According to DFT-PBEsol, F1 H4 Li5 [C2/m] has an effective mass of electrons of 0.68 m_e.

According to LAK, MnPd2Pb [Fm-3m] (+2.4% biaxial strain in the (001) plane) has a cell volume per atom of 19.0 Å³ per atom.

According to SCAN, ordered FrCs₃Te₁.₅Se₀.₅ [Fmm2] has a theoretical Eg (direct) of 1.959 eV.

According to MACE-MPA-0 (machine-learned potential), Cl1 F3 H2 Na2 [Pm] (remark: without LO-TO splitting) has a highest Γ-point phonon frequency of 1744 cm⁻¹.

According to DFT-r2SCAN, S1 Sc2 [P6₃mc] has a DOS within ~0.2 eV of EF of 0.920 states/eV per atom.

At the revTPSS level, As1 B4 N2 P1 [P3m1] (shear strain of +0.75% between the [112̄0] and [0001] directions) shows a DOS within ~0.2 eV of EF of 0.072 states/eV per atom.

At the BLYP level, Ag2 Cd1 Ge1 S1 Se1 Te2 [Cm] (remark: doubtful: it includes the strain energy of another functional's geometry) shows an enthalpy of formation of -0.24 eV atom⁻¹.

At the PBEsol+SOC level, H2 K2 Te1 [C2/c] shows a cell volume per atom of 26.5 Å³ per atom.

At the DFT-PBEsol level, Ca1 O4 W1 [I4₁/a] ((001) biaxial strain, ε = +0.75%) shows an ε(0) of 11.6. As measured, unstrained Ca1 O4 W1 (I41/a) has a static permittivity of 10 (ceramic, microwave frequency, sintered 1150 C).

According to PET-OMAD-S (machine-learned potential), C1 N3 Ta3 Ti1 [P4mm] has an arithmetic mean of the Voigt and Reuss shear moduli of 135.3 GPa, an aggregate Young's modulus Y (VRH) of 351.7 GPa, a single-crystal elastic constant C11 of 458.2 GPa, a single-crystal elastic constant C12 of 269.1 GPa, a single-crystal elastic constant C13 of 169.7 GPa and a single-crystal elastic constant C33 of 499.4 GPa.

At the DFT-PBEsol level, ST12 Ge ((001) biaxial strain, ε = +1.5%) shows a cell volume per atom of 20.9 Å³ per atom. When unstrained Ge (P43212) is measured, the volume is 20.45 Å³/atom (diffraction).

At the MACE-MPA-0 (machine-learned potential) level, Pd3 Zn1 [P6̄m2] shows a cell volume per atom of 15.2 Å³ per atom.

At the DFT-r2SCAN level, Bi2 Sn1 Zn1 [I4̄2d] (uniaxial strain ε = +1.5% along [001]) (remark: without LO-TO splitting) shows a highest Γ-point phonon frequency of 169 cm⁻¹.

At the DFT-PBEsol level, Au2 Mo1 Pt2 [P3̄m1] (+2% uniaxial deformation along [11̄00], cell otherwise fixed) shows a DOS within ~0.2 eV of EF of 0.873 states/eV per atom, a strain energy of 5.701 meV per atom and a uniaxial stress (+ tensile, − compressive) of 5.553 GPa.

At the HISS level, CuCd2InS4 [I-42m] shows a bulk modulus of 67 GPa.

At the DFT-HSE06 level, Pb2 Sr1 Te3 [Immm] shows a lattice constant a of 4.657 angstrom, a cell parameter along the b axis of 6.571 angstrom, a cell length c of 14.01 angstrom, a D_calc of 6.856 g/cm³, an average distance from each atom to its closest neighbor of 3.270 angstrom and an average distance from Sr to its 6 nearest neighbors of 3.320 angstrom.